DFT results

At the DFT-PBEsol level, the (10-12) surface of CaAuP (space group P63/mmc) shows a workfunction of 3.6 eV.

According to self-consistent phonons (a learned potential corrected by r²SCAN, on DFT's structure as the potential relaxed it when warm), AlZn₄ (space group R3̄m) (temperature: 300) has a lowest static phonon frequency in the supercell at room temperature (SCPH, r2SCAN-corrected potential) of 32 cm^-1, a lowest cell-doubling ω_static (SCPH, 300 K, r2SCAN-corrected MLP) of 32 cm^-1, a static SCPH frequency of the lowest zone-center optical mode at room temperature using an r2SCAN-corrected MLIP of 58 cm^-1, a SCPH anharmonicity parameter σ at room temperature with quantum nuclear motion, using an interatomic potential corrected to the r2SCAN level of 0.34, a SCPH atomic volume at room temperature using an r2SCAN-corrected potential of 15.06 Å^3/atom and a vibrational free energy F_vib at room temperature (SCPH, r²SCAN-corrected ML potential) of -37.4 meV per atom.

At the DFT (LDA) level, Hf2Ta2C3 (space group C2/m) (compare: mixture) shows a LDA equilibrium volume of 12.78 Å^3/atom and a formation energy in the local density approximation of -0.852 eV atom⁻¹.

According to the Bethe-Salpeter equation (on r²SCAN's bands), LiCeF5 (space group I41/a) has a BSE binding energy of the lowest singlet exciton of 1.961 eV and a splitting between the lowest singlet and the first non-dark singlet of 15 meV.

According to HSE06, on the structure from r²SCAN+U, of the electrons alone, at long wavelengths, βII-FeLi₂SiO₄ has a birefringence Δn of 0.040 and a refractive index of 1.707.

According to r²SCAN+rVV10, LuSc3Mn4Si4 (space group Pm) has a plasma frequency ω_p along a of 1.25 eV, an ω_p,b of 1.76 eV, a plasma frequency for light polarized along c of 1.32 eV, a largest principal value of the plasma frequency tensor of 1.76 eV and a squared plasma energy (ħω_p)² of the majority spin channel less that of the minority channel of 0 eV².

At the hybrid DFT (HSE06) level, CdMg₂O₃ (space group Immm) shows a calculated lowest direct bandgap of 4.20 eV and a density ρ of 5.42 g/cm³.

According to DFT (r2SCAN), CuZn2GaS4 (space group I-42m) has a density ρ of 4.27 g/cm³, an energy relative to competing phases of 3 meV per atom and a cohesion energy of 3.53 eV atom⁻¹.

At the Boltzmann equation in r²SCAN level, LuAlO3 (space group Pnma) shows a Wigner coherence term as a fraction of the total lattice thermal conductivity at room temperature (r2SCAN, Boltzmann transport) of 4.63 %, a max/min LTC anisotropy at room temperature (DFT-r2SCAN + BTE) of 1.11, a lowest principal lattice thermal conductivity at room temperature from the phonon Boltzmann equation with r2SCAN force constants of 10.37 W/(m K), an average relative linewidth ⟨Γ/ω⟩ at room temperature from the r2SCAN phonon Boltzmann equation of 1.39 % and a mean phonon thermal conductivity at room temperature calculated with the r2SCAN functional of 11.1 W/(m K). Measurements on it find a thermal conductivity of 11 W/(m K) (perovskite, single crystal, undoped, approximate literature average).

At the r²SCAN+rVV10 level, SnZnAsP (space group Cc) (temperature: 300) shows a lattice contribution to the thermal conductivity at room temperature, maximized over direction (Boltzmann equation, r2SCAN functional) of 25.02 W/(m K), a direction-averaged phonon thermal conductivity of the isotopically pure crystal at room temperature from the Boltzmann transport equation with r2SCAN of 23.76 W/(m K), a Γ_4ph/Γ_total of heat-carrying phonons (r2SCAN+vdW, 300 K) of 10.1 %, a phonon MFP at 50% of cumulative κ_L at room temperature from the Boltzmann transport equation with r2SCAN of 557.6 nm, a phononic thermal conductivity κ_ph parallel to the crystallographic a axis at room temperature from the BTE at the r2SCAN level of 22.64 W/(m K) and a b-axis κ_l at room temperature obtained by solving the BTE with the r²SCAN functional of 21.25 W/(m K). When SnZnAsP (alloy, I-42d) is measured, the thermal conductivity is 2.3 W/(m K) (300 K, flash thermal diffusivity).

At the DFT (r2SCAN) level, GaV₃C₂ (101̄1) (space group P6₃/mmc) shows a γ_surf of 2.2 J/m².

According to r²SCAN+rVV10, MgHg3S4 (space group I-42m) has an E_form of -0.6 eV atom⁻¹.